tetrataenite (FeNi) / N12-SX / net magnetic moment 1.70 μB per atom [experiment: Fe0.5Ni0.5 (alloy, Fm-3m): saturation moment per atom = 1.69 μB (experimental value quoted from Swartzendruber et al.)]
palladium monotelluride (PdTe) (space group Fm-3m, #225), (001) biaxial strain, ε = +0.5% / DFT-r2SCAN / density of states within about 0.2 eV of the Fermi level 0.580 states/eV per atom / mean Fermi velocity 9.923 10⁵ m/s / energy relative to the unstrained cell 0.774 meV/atom / mean in-plane stress, positive in tension 1.137 GPa